| formula | symmetry | system | functional | remark | magnetization M [μ_B/atom] | observed |
|---|---|---|---|---|---|---|
| SnCe₂LaO | #123 | - | DFT-r2SCAN | - | 0.51 | - |
| CuF2 | Pa-3 | - | DFT-HSE06 | - | 0.33 | - |
| CoMnGe | #62 | - | DFT-PBEsol | - | 1.21 | saturation moment per atom = 1.287 μB (orthorhombic TiNiSi-type, literature measurement) |
| IrFeTaTi | #216 | - | DFT (LDA) | - | 0.36 | - |
| Ni₄PdPt₂ | #12 | ferromagnetic order | DFT (LDA) | - | 0.50 | - |
| CoCr | #221 | in the unit cell of CrAl | DFT-PBEsol | - | 0.75 | - |
| AlCo₂Mo | #225 | UUDD spin arrangement | DFT (LDA) | - | 0.00 | - |
| AmOBr | - | sheet, +2.25% biaxial strain in its plane | PBEsol+U | - | 2.00 | - |
| Fe₂MgSr₃O₉ | #164 | (0001)-plane biaxial strain: -1.5% | LAK | - | 0.00 | - |
| Fe5Ni6Sn | C2/m | - | DFT-HSE06 | - | 1.66 | - |
| FeCaLiO₃ | #5 | - | DFT-r2SCAN | - | 0.00 | - |
| MnMoSe3Te | Pm | - | SOGGA | - | 0.17 | - |
| C₁₄H₂₂CuN₄ | #2 | at 1 GPa | DFT (LDA) | - | 0.02 | - |
| CoNi3Cu2 | P3m1 | -1.2% uniaxial strain along [11-20] | DFT-r2SCAN | - | 0.60 | - |
| cubic FeCsO₂ | - | - | r2SCAN+rVV10 | not the ground state | 1.25 | - |
| TiTa₂SnO₈ | #10 | at 7.5 GPa | DFT-PBEsol | - | 0.08 | - |
| Co₈AgNiPt₂ | #10 | uniaxial [010] strain of -2% | DFT-r2SCAN | - | 1.39 | - |
| Pd₁₂Pt₃Fe | #123 | at 2.5 GPa | DFT-r2SCAN | - | 0.54 | - |
| NiPd₂Sc | #123 | AFM stacking of FM (110) layers | DFT-PBEsol | - | 0.00 | - |
| AlCrLu₂O₆ | #123 | - | WC+U | not the ground state | 0.30 | - |
| NiPt₂Lu | #123 | - | BEEF-vdW | - | 0.11 | - |
| FeCs₂BrF₆ | #139 | ferromagnetic order | rSCAN | - | 0.50 | - |
| V₃ZrSe₈ | #166 | - | r2SCAN+rVV10 | - | 0.29 | - |
| LaIrSbO6 | P312 | - | optB88-vdW | - | 0.11 | - |